r2SCAN+rVV10 gives orthorhombic KLuCdTe3 in Cmcm a formation energy of -1.19 eV per atom.

HSE06 gives orthorhombic MgInBr3 in Pnma a formation energy of -1.28 eV per atom.

r2SCAN+rVV10 gives Li5NpO6 in C2/m a formation energy of -2.48 eV per atom.

PBEsol predicts that tetragonal Ni2Cu2Al in I4/mmm has a formation energy of -0.27 eV per atom.

r2SCAN gives orthorhombic Nd2Rh2AuSi3 in Amm2 a formation energy of -1.07 eV per atom.

r2SCAN predicts that triclinic Li6Al2TiO8 in P-1 has a formation energy of -2.73 eV per atom.

r2SCAN gives L10 FePd in P4/mmm a formation energy of -0.12 eV per atom.

r2SCAN predicts that K12VO3(O2)(PO4)3 in P1 (no spin) has a formation energy of -2.29 eV per atom.

r2SCAN+rVV10 gives orthorhombic BaAuP in Cmcm a formation energy of -0.99 eV per atom.

r2SCAN+U gives cubic K2NiF6 in Fm-3m a formation energy of -2.42 eV per atom. Measurements on it find a formation enthalpy of -1963 kJ/mol (at 298 K, by solution calorimetry).

PBE predicts that tetragonal KCaAl6Si2 in P4/mmm has a formation energy of -0.10 eV per atom.

PBEsol predicts that orthorhombic La5Ni2Ir3 in Immm has a formation energy of -0.49 eV per atom.

PBEsol gives tetragonal MgHg2 in I4/mmm a formation energy of -0.22 eV per atom. Experiment gives it a formation enthalpy of -60.5 kJ/mol, or -0.209 eV/atom (298 K, Knudsen effusion mass spectrometry).

r2SCAN predicts that orthorhombic Lu2Ru2Al in Immm has a formation energy of -0.55 eV per atom.

r2SCAN+rVV10 predicts that CsPbOF in P4/nmm has a formation energy of -2.01 eV per atom.

r2SCAN+rVV10 predicts that monoclinic PbHfO4 in Pc has a formation energy of -2.41 eV per atom.

r2SCAN gives Rb2HfTeO6 in Fm-3m a formation energy of -2.19 eV per atom.

r2SCAN+rVV10 gives trigonal NaCoS2 in P-3m1 a formation energy of -0.85 eV per atom.

PBEsol predicts that DyVO4 in P6222 has a formation energy of -2.96 eV per atom.

r2SCAN gives orthorhombic Pd4P in Cmmm a formation energy of -0.43 eV per atom.

r2SCAN gives tetragonal Ti3CuAl8 in P4/mmm a formation energy of -0.43 eV per atom.

r2SCAN predicts that monoclinic MoSbAs in C2/m has a formation energy of -0.14 eV per atom.

r2SCAN gives orthorhombic BaCdZnO3 in Imm2 a formation energy of -1.87 eV per atom.

r2SCAN gives cubic Cs2NiF6 in Fm-3m a formation energy of -2.50 eV per atom.